Computed values

* rubidium dihydrogen orthophosphate (I4̄2d): r2SCAN+rVV10 lattice constant a 7.500 Å, lattice constant c 7.198 Å [measured: a = 7.607, c = 7.299 Å (paraelectric tetragonal, 298 K, neutron diffraction)]
* lanthanum calcium oxoborate (Cm): r²SCAN lattice constant a 8.147 Å, lattice constant b 16.047 Å, lattice constant c 3.628 Å, cell angle β 101.40 degrees [measured: a = 8.168, b = 16.081, c = 3.63 Å (X-ray diffraction, on the paper's own axes)]
* chromic fluoride (R3̄c): PBE+U lattice constant a 5.068 Å, lattice constant c 13.403 Å [measured: a = 4.98, c = 13.22 Å (trigonal)]
* Cr3Si-type trimolybdenum silicide: vdW-DF2 lattice constant a 5.005 Å [measured: a = 4.89 Å]